Computed values

compound; symmetry; system; measured; theory; theoretical lowest direct bandgap [eV]
SrTiO3; P4mm; -; SrTiO3 (perovskite, Pm-3m): smallest direct gap = 3.75 eV (ellipsometry); DFT-HSE06; 3.688
SnSi2O6; C2, monoclinic; (001) in-plane biaxial strain of -1.6%; -; HSE06@PBE; 5.293
ordered Hf0.5Zr0.5Se2; -; isolated sheet; -; DFT-PBEsol; 0.349
ordered MgTe0.75Se0.25; P-43m, cubic; -; -; LDA+U; 2.022